InGaZnO4 in R3m, (11-20) surface, 6.7 Å film; PBE+D3; ionization potential (IP): 6.31 eV
rutile-type ZrO2, (1 0 0) facet, 9.8 Å thick film; GGA-PBE; ionization potential (IP): 7.54 eV
AgInTe2 in R3m, (11-20) surface, 4.6 Å film; PBE+D3(BJ); ionization potential (IP): 5.30 eV
2H-SiC in P63mc, (10-10) surface, 10.7 Å film, hydrogen-capped; HSE06@PBE; ionization potential (IP): 5.53 eV
matlockite PbFCl, (1 0 0) facet, 6.1 Å thick film; PBE+SOC; ionization potential (IP): 6.44 eV
Zn4S3Te in P3m1, (11-20) facet, 9.8 Å thick film; PBE0@PBE; ionization potential (IP): 6.16 eV
Ge2SSe in Pmc21, sheet, 2 layers; rev-vdW-DF2 (remark: doubtful); ionization potential (IP): 4.91 eV; vs experimental value: Ge2SSe (alloy, Pnma): ionisation energy 5.6 eV (XPS)
Ga2SeS, two-dimensional (2D) nanosheet; HSE06@PBE (remark: doubtful); ionization potential (IP): 6.34 eV